Fe2HfSi2 [Pbcm], (100) surface plane by r²SCAN → work function 5.17 eV
GaInCu2Te4 [I-4], (100) surface plane by r2SCAN+rVV10 → surface energy 0.70 J/m2
AuOsSc2 [Fm-3m] by r²SCAN → density 11.21 g/cm³, energy above competing phases 99 meV/atom, cohesive energy 5.50 eV/atom, states at Fermi level 0.56 per eV per atom
Sn3Mn2O8 [C2/m] by r2SCAN+U → volume 13.0 Å³/atom
Ru4Ti3Si [P4/mmm] by r²SCAN → formation energy -0.88 eV/atom
Ga2Ni6Tb3 [Im-3m] by r²SCAN → phonon-limited resistivity at 300 K along the best direction in r2SCAN 130.46 μΩ cm
CdMg2Te3 [Cmc21] by r²SCAN → volume 34.3 Å³/atom
Cu2MgSiSe4 [Pmn21] by strained cells' levels (r2SCAN, without spin-orbit coupling) → holes' deformation potential 1.0 eV
corundum-type Mg4Ta2O9 [P-3c1] by Boltzmann equation in the hybrid HSE06 → share of the lattice thermal conductivity that is tunnelling between modes at 300 K by the Boltzmann equation in HSE06 7.64 %, ratio of the best direction's lattice thermal conductivity to the worst's at 300 K by the Boltzmann equation in HSE06 1.16, lattice thermal conductivity in its worst direction at 300 K by the Boltzmann equation in HSE06 6.86 W/(m K), mean width of the phonons, as a share of their frequency, at 300 K by the Boltzmann equation in HSE06 1.73 %, mean lattice thermal conductivity in HSE06 at 300 K 7.22 W/(m K)
MoFeLaCaO6 [P21] by r2SCAN+U → largest longitudinal piezoelectric stress coefficient 0.77 C/m², largest longitudinal piezoelectric strain coefficient 3.7 pC/N, largest piezoelectric shear coefficient 7.1 pC/N, hydrostatic piezoelectric coefficient 1.8 pC/N, least principal strain coefficient in a field along the polar axis -1.3 pC/N, largest transverse coefficient e31,f of a clamped film 0.52 C/m²
Li4Ni3Ti3Sb2O16 [Cm] by r2SCAN+U → density 4.83 g/cm³, energy above competing phases 24 meV/atom
tetragonal thallium indium selenide [I4/mcm] by HSE06 → calculated least direct gap 1.10 eV, calculated band gap with spin-orbit coupling 0.89 eV; vs measured: smallest direct gap = 1.36 eV (TlSe type, single crystal, forbidden direct transition, extrapolated to zero pressure, optical absorption), band gap = 1.21 eV (single crystal, indirect)
rock-salt zirconium(III) nitride [Fm-3m], (100) surface plane by r²SCAN → work function 2.10 eV; vs measured: ZrN (Fm-3m): work function = 3.9 eV
FeGa2O4 [Imma] by r2SCAN+U (remark: without scattering by spins) → lattice thermal conductivity along a at 300 K by the Boltzmann equation in r2SCAN+U 21.11 W/(m K), lattice thermal conductivity along b at 300 K by the Boltzmann equation in r2SCAN+U 22.22 W/(m K), lattice thermal conductivity along c at 300 K by the Boltzmann equation in r2SCAN+U 21.17 W/(m K), lattice thermal conductivity in its best direction at 300 K by the Boltzmann equation in r2SCAN+U 22.22 W/(m K), mean lattice thermal conductivity with one isotope of each element at 300 K by the Boltzmann equation in r2SCAN+U 21.67 W/(m K)
Sr3Si9B36C [R3m] by r²SCAN → bulk modulus 164 GPa
Pd3S2 [R32] by r²SCAN → product of λ and the phonons' mean square energy in r2SCAN, with any correction for spin-orbit coupling 151 meV², logarithmic mean energy of the phonons that couple in r2SCAN, with any correction for spin-orbit coupling 17.1 meV
K2PbIn2O6 [C2/m], temperature: 900, bands: hse06, doping: 19 by Boltzmann transport at a constant relaxation time (r2SCAN's bands fitted to HSE06's, with spin-orbit coupling) → Seebeck coefficient with 10¹⁹ electrons per cm³ at 900 K from the bands alone -325 μV/K, conductivity mass with 10¹⁹ electrons per cm³ at 900 K 0.44 mₑ, complexity factor with 10¹⁹ electrons per cm³ at 900 K 0.9, peak power factor with electrons at 900 K for 10 fs 13.0 μW/(cm K²), peak power factor with electrons at 900 K for 10 fs along the best axis 16.0 μW/(cm K²), ratio of the best axis's peak power factor with electrons at 900 K to the worst axis's at that doping 2.3
La6TcCo [P21/m] by r2SCAN+rVV10 → net magnetic moment 0.00 μB/atom
SnRh2La2 [C2/c] by the Boltzmann equation for a metal (r2SCAN, scaled by Ziman's formula, with PBEsol's spin-orbit correction) → phonon-limited resistivity at 77 K by Ziman's formula in r2SCAN, with any correction for spin-orbit coupling 36.27 μΩ cm
GaNaTe2 [I4/mcm] by PBEsol, Reuss's bound at 300 K → Reuss bulk modulus at 300 K by PBEsol 21.9 GPa
CuCaGe2O6 [C2/c] by r2SCAN+U with independent particles and r2SCAN+U's gap, where absorption reaches 1 per μm (remark: by direct transitions alone, 0.22 eV above the indirect gap) → photon energy at which absorption reaches 1 per μm 2.30 eV
Cd3SeS2 [Fdd2], temperature: 300, mass of: Cd, mass: 200.6 by Boltzmann equation in r2SCAN+rVV10, with Cd's mass set to 200.6 → share of the heat-carrying phonons' scattering that is by four-phonon collisions at 300 K by the Boltzmann equation in r2SCAN, with one element's mass changed 34.1 %, free path beyond which half of the heat is carried at 300 K by the Boltzmann equation in r2SCAN, with one element's mass changed 99.2 nm, lattice thermal conductivity along a at 300 K by the Boltzmann equation in r2SCAN, with one element's mass changed 3.81 W/(m K), lattice thermal conductivity along b at 300 K by the Boltzmann equation in r2SCAN, with one element's mass changed 3.62 W/(m K), lattice thermal conductivity along c at 300 K by the Boltzmann equation in r2SCAN, with one element's mass changed 3.91 W/(m K)
chalcopyrite zinc silicon diarsenide [I-42d], temperature: 300 by PBEsol → lattice thermal conductivity in its best direction at 300 K by the Boltzmann equation in PBEsol 20.03 W/(m K), mean lattice thermal conductivity with one isotope of each element at 300 K by the Boltzmann equation in PBEsol 19.83 W/(m K), share of the heat-carrying phonons' scattering that is by four-phonon collisions at 300 K by the Boltzmann equation in PBEsol 12.4 %, free path beyond which half of the heat is carried at 300 K by the Boltzmann equation in PBEsol 279.3 nm, lattice thermal conductivity along a at 300 K by the Boltzmann equation in PBEsol 20.03 W/(m K), lattice thermal conductivity along b at 300 K by the Boltzmann equation in PBEsol 20.03 W/(m K); vs measured: thermal conductivity = 14 W/(m K) (300 K)
wurtzite MgSe [P63mc], temperature: 300, grain: 20, mass of: Mg, mass: 65.4 by Boltzmann equation in r2SCAN, with Mg's mass set to 65.4 → share of the lattice thermal conductivity that is tunnelling between modes at 300 K by the Boltzmann equation in r2SCAN, with one element's mass changed 0.30 %, share of the heat-carrying phonons' scattering that is by four-phonon collisions at 300 K by the Boltzmann equation in r2SCAN, with one element's mass changed 15.9 %, free path beyond which half of the heat is carried at 300 K by the Boltzmann equation in r2SCAN, with one element's mass changed 76.0 nm, lattice thermal conductivity along a at 300 K by the Boltzmann equation in r2SCAN, with one element's mass changed 16.97 W/(m K), lattice thermal conductivity along b at 300 K by the Boltzmann equation in r2SCAN, with one element's mass changed 16.97 W/(m K), lattice thermal conductivity along c at 300 K by the Boltzmann equation in r2SCAN, with one element's mass changed 17.51 W/(m K)
Ag4SO4Te [P213] by DD-r2SCANH with spin-orbit coupling → excess of the least direct gap over the band gap by DD-r2SCANH 0.08 eV
CoV [Pm-3m] by r²SCAN → net magnetic moment 0.98 μB/atom
KSi3As3 [Pbam] by Boltzmann equation in r2SCAN → share of the lattice thermal conductivity that is tunnelling between modes at 300 K by the Boltzmann equation in r2SCAN 4.92 %, ratio of the lattice thermal conductivity in r2SCAN at 300 K in the best direction to that in the worst 11.05, lattice thermal conductivity in r2SCAN at 300 K in the worst direction 0.54 W/(m K), mean width of the phonons, as a share of their frequency, in r2SCAN at 300 K 1.6 %, mean lattice thermal conductivity at 300 K by the Boltzmann equation in r2SCAN 2.59 W/(m K)
LaI2Br [Cmcm] by Boltzmann equation in r2SCAN+rVV10 → share of the lattice thermal conductivity that is tunnelling between modes at 300 K by the Boltzmann equation in r2SCAN 4.87 %, ratio of the best direction's lattice thermal conductivity to the worst's at 300 K by the Boltzmann equation in r2SCAN 4.01, lattice thermal conductivity in r2SCAN with dispersion forces at 300 K in the worst direction 0.618 W/(m K), mean width of the phonons, as a share of their frequency, in r2SCAN with dispersion forces at 300 K 2.2 %, mean lattice thermal conductivity at 300 K by the Boltzmann equation in r2SCAN 1.81 W/(m K)
SnAgLi2 [F-43m] by r²SCAN → root-mean-square Fermi velocity 10.73 10⁵ m/s, plasma frequency along a 6.66 eV, plasma frequency along b 6.66 eV, plasma frequency along c 6.66 eV
In3TlLi6 [P21/m] by r²SCAN → net magnetic moment 0.00 μB/atom
Bi2ZnK4 [C2221] by MPB, on r2SCAN+rVV10 with the gap of HSE06 (remark: the shortest wavelength that was tried) → shortest wavelength at which a waveguide's dispersion is anomalous 1411 nm
Ga2Ge2O7 [C2/c] by HSE06 → calculated band gap 4.73 eV